{"compound": "PbBrF", "space_group": "P4/nmm", "method": "r2SCAN0", "mean atomic volume [Å³/atom]": 22.3, "measured": "volume = 22.10 Å³/atom (diffraction)"}
{"compound": "D03 Fe3Ga", "method": "PBEsol", "elastic stiffness constant C33 [GPa]": 238, "elastic stiffness constant C44 [GPa]": 154, "elastic stiffness constant C66 [GPa]": 154}